Computed values

- Cs3ZnCl5 in I4/mcm: SevenNet-l3i5+D3(BJ) (machine-learned potential) volume 34.1 Å³ per atom [expt.: volume = 34.39 Å³/atom (292 K, diffraction)]